| formula | space group | experiment | functional | result |
|---|---|---|---|---|
| Bi2O2S | Pnnm | a = 3.874 Å (X-ray diffraction, on the paper's own axes) | DFT-PBEsol | unit-cell parameter a 3.822 angstrom; b-axis lattice constant 11.91 angstrom; unit-cell parameter c 3.820 angstrom; volumetric mass density 9.209 g/cm³; average nearest-neighbour interatomic distance 2.452 angstrom |
| VNi$_{8}$ | I4/mmm | - | DFT (r2SCAN) | unit-cell parameter a 7.413 angstrom; unit-cell parameter c 3.484 angstrom; volumetric mass density 9.030 g/cm³; average nearest-neighbour interatomic distance 2.457 angstrom |